At the r2SCAN level, monoclinic KPb2Cl5 (No. 14) (remark: it relaxed far from the starting structure) shows a volume per atom of 28 Å^3/atom. In the lab, KPb2Cl5 (P21/c) shows a volume of 27.44 Å³/atom (diffraction).